r²SCAN gives Zr3GeN2 in P6_3/mmc an E_f of -1.5 eV per atom.
HSE predicts that BiSbTeSe2 in R3m has a calculated band gap of 0.6 eV. As measured, BiSbTeSe2 (tetradymite solid solution, R-3m) has a band gap of 0.3 eV (77 K, scanning tunneling spectroscopy).
r²SCAN predicts that BiIrS in P2_13 has a bulk modulus of 137 GPa.
GGA-PBEsol predicts that FeCo7 in Fm-3m has a PBEsol orientation-averaged coefficient of linear thermal expansion α at room temperature in the full quasiharmonic approximation of 10.9 ppm/K and an absolute ratio of negative- to positive-Grüneisen mode contributions to thermal expansion at room temperature (PBEsol) of 0.00 %.
r2SCAN+rVV10 gives AlSiTe3 in P-31m an E_f of -0.3 eV per atom.
the Boltzmann equation for a metal (on r2SCAN's electron-phonon coupling, with PBEsol's spin-orbit correction) predicts that Th3Si2 in P4/mbm has a r2SCAN electron mean free path at room temperature, including any spin-orbit correction of 3.8 nm, a phonon-limited electrical resistivity at room temperature of 66.57 μΩ-cm, an electron Drude lifetime τ_D at room temperature from r2SCAN, with spin–orbit correction if any of 9.3 fs, a r2SCAN electrical resistivity anisotropy ratio (max/min, including any SOC correction) of 1.58 and a r2SCAN electron-phonon resistivity at room temperature in the lowest-resistivity direction, including any SOC correction of 58.47 μΩ-cm.
r²SCAN gives a (010) slab of Ga5P3Te3 in Pmm2 a surface formation energy of 0.4 J/m2.
HSE predicts that CuGaTe2 in P-4m2 (temperature: 300) has a BTE-predicted c-direction phonon thermal conductivity κ_ph at room temperature in HSE06 of 9.59 W m⁻¹ K⁻¹. As measured, CuGaTe2 (I-42d) has a thermal conductivity of 5.5 W/(m K) (polycrystal, 97% dense, 300 K, absolute steady-state method).
r²SCAN predicts that YAlN2 in Pna2_1 has a bulk modulus of 155 GPa.
r²SCAN gives Ga8O5(BO4)(BO3)3 in Cm a calculated Kane energy at the minimum direct band gap of 0.06 eV.
r²SCAN predicts that Ti2VIn in Cmcm has a shear modulus G of 58 GPa and a Young modulus of 146 GPa.
r²SCAN predicts that a (100) slab of Mg2Ru3O8 in C2/m has a surface formation energy of 0.9 J/m2.